First-principles data

Ta₃As (I-4, no. 82) was studied in GAM, where its D(E) averaged from about 0.4 eV below to about 0.4 eV above EF equals 0.594 states/eV per atom. Within LAK, molybdenum-site iron (FeMo) (site 3 of 4) in ordered MoS₀.₅Se₁.₅ (Pmm2, no. 25) (1 in 8) is found to have a cell spin magnetic moment of 2.055 μB and a largest local spin magnetic moment μ_spin of 2.823 μB. Within r2SCAN, a neutral missing beryllium atom (VBe) in HfBe₂ (P6/mmm, no. 191) (36-atom cell) is found to have an average outward breathing displacement of the defect's nearest neighbours of 0.098 Å and a maximum host-atom displacement of 0.190 Å. Within HSE06, tantalum-site hafnium (Hf_Ta) in Mo₆VTa (P4/mmm, no. 123) (1 in 4) is found to have a D(E) averaged from about 0.4 eV below to about 0.4 eV above EF of 0.429 states/eV per atom. Within PBEsol, the (010) B₃NPAs surface (Cm, no. 8) (4.4 Å film) is found to have an E_surf of 1.0 J/m². the (10-10) Sn₄CuAuNi₂ surface (P-3m1, no. 164) (10.5 Å film) was studied in GAM, where its workfunction equals 4.2 eV. the (110) SnGe₂Se₂Te surface (Cmc2₁, no. 36) (17.1 Å film) was studied in HSE06, where its VBM depth below vacuum equals 4.6 eV. Within r2SCAN, Ru substituting for Fe in K3NaFe2O8 (P-3m1) (1 in 6) is found to have a unit-cell edge length a of 5.797 Å, a unit-cell parameter c of 7.510 Å, a ⟨d⟩ from the doped site to its 4 NNs of 1.766 Å and an atomic volume change ΔΩ/Ω0 of 1.280 %. Within HSE03, CrTi₄N₄ (I4/m, no. 87) is found to have a D(E) averaged from about 0.4 eV below to about 0.4 eV above EF of 0.377 states/eV per atom, a spin polarization around the Fermi energy of -19.54 % and a largest local spin magnetic moment μ_spin of 2.520 μB. the (100) SnCs₂Br₄I₂ surface (I4/mmm, no. 139) (7.9 Å film) was studied in HSE06, where its electron affinity χ equals 4.7 eV. IrCo₃Sb₄P₄ (P1, no. 1) was studied in SCAN (remark: doubtful: it includes the strain energy of another functional's geometry), where its energy relative to the composition-weighted average of IrSbP and CoSbP in their P21/c forms equals 11.92 meV/atom. Within r2SCAN, cadmium-site molybdenum (MoCd) in zinc-blende cadmium sulfide (F-43m, no. 216) (1 in 16) is found to have a unit-cell edge length a of 5.864 Å, a ⟨d⟩ from the doped site to its 4 NNs of 2.356 Å and an atomic volume change ΔΩ/Ω0 of -1.003 %. Within r2SCAN, CrV₅ (Cmmm, no. 65) is found to have a D(E) averaged from about 0.4 eV below to about 0.4 eV above EF of 1.308 states/eV per atom. Within PBEsol+DMFT, Ni₃PtCo (R3m, no. 160) is found to have a largest screened d-shell local moment in the paramagnetic phase of 1.244 μB, a largest instantaneous d-shell magnetic moment of 1.770 μB and a quasiparticle mass enhancement 1/Z of 2.618. Within HSE06, S substituting for O (site 3 of 7) in K2Mo2O7 (P-1) (1 in 28) is found to have a calculated width of the largest electronic gap close to EF of 3.553 eV and a calculated HOMO-LUMO gap of 3.553 eV. Within LDA, a sheet of Mo2VSe6 (Cm) (2 layers) is found to have a workfunction of 5.5 eV. Within HSE06, the (11-20) Pt₂RhRu₃ surface (P3m1, no. 156) (5.4 Å film) (remark: doubtful: it includes the strain energy of another functional's geometry) is found to have an E_surf of 2.9 J/m². The (11-20) surface of CsLaTe2 (R-3m) (9.4 Å film) was studied in r2SCAN, where its VBM depth below vacuum equals 4.4 eV. Within r2SCAN, a neutral missing zirconium atom (VZr) in AlTiZrSc (P4/nmm, no. 129) (32-atom cell) is found to have a D(E) averaged from about 0.4 eV below to about 0.4 eV above EF of 1.052 states/eV per atom. Within PBEsol, a neutral missing nickel atom (VNi) in Ni₂RuSc₅ (I4/mcm, no. 140) (32-atom cell, from the pure elements) is found to have an E_f of 1.3 eV. ordered PbCdS₁.₅Te₀.₅ (P1, no. 1) was studied in HSE06, where its calculated width of the largest electronic gap close to EF equals 1.160 eV and its calculated HOMO-LUMO gap equals 1.160 eV. As measured, Li3SbO4 (P2/c) has a volume of 9.49 Å³/atom (293 K, diffraction). Within r2SCAN, Li3SbO4 (P2/c) is found to have an average volume per atom of 9 Å³ per atom. A neutral missing yttrium atom (VY) in Al₂Au₂Y (I4/mmm, no. 139) (25-atom cell, from the pure elements) was studied in r2SCAN, where its E_f equals 3.9 eV. Within SCAN+rVV10, a neutral As vacancy in Ga3AlP3As (Pmm2) (32-atom cell) is found to have a cell spin magnetic moment of 0.926 μB and a largest local spin magnetic moment μ_spin of 0.112 μB. Within PBEsol, the (110) SnIn₂Br₂I₂ surface (C2/m, no. 12) (12.4 Å film) is found to have an E_surf of 0.1 J/m². the (11-20) IrNaS₂ surface (P-3m1, no. 164) (9.1 Å film) was studied in PBEsol, where its electron affinity χ equals 4.2 eV. Within PBEsol, Ge₃SeTe₂ (P3m1, no. 156) is found to have an average volume per atom of 25 Å³ per atom. Within PET-MAD-S 1.6 (machine-learned potential), zirconium-site titanium (TiZr) in AuNi₂Zr₂ (P4/mbm, no. 127) (1 in 12) is found to have a ΔE_sub of 0.4 eV. A neutral missing strontium atom (VSr) (next to 4 Pd, 6 Sr and 3 Zn) in Zn₃PdSr₄ (Pmm2, no. 25) (32-atom cell) was studied in HSE06, where its D(E) averaged from about 0.4 eV below to about 0.4 eV above EF equals 0.563 states/eV per atom. Within HSE06, Al₄CoRh₂ (P4/mmm, no. 123) is found to have a D(E) averaged from about 0.4 eV below to about 0.4 eV above EF of 0.294 states/eV per atom. Sr2Ti2As2OF2 (I4/mmm) was studied in MS0, where its D(E) averaged from about 0.2 eV below to about 0.2 eV above EF equals 0.372 states/eV per atom. Within MVS, a thin film exposing the (001) face of Pt₂Fe₃ (about 9 Å thick ({100} on the underlying cubic axes), with Ru for the outermost Fe) is found to have a D(E) averaged from about 0.2 eV below to about 0.2 eV above EF of 0.734 states/eV per atom, a spin polarization around the Fermi energy of -18.70 % and a largest local spin magnetic moment μ_spin of 3.229 μB.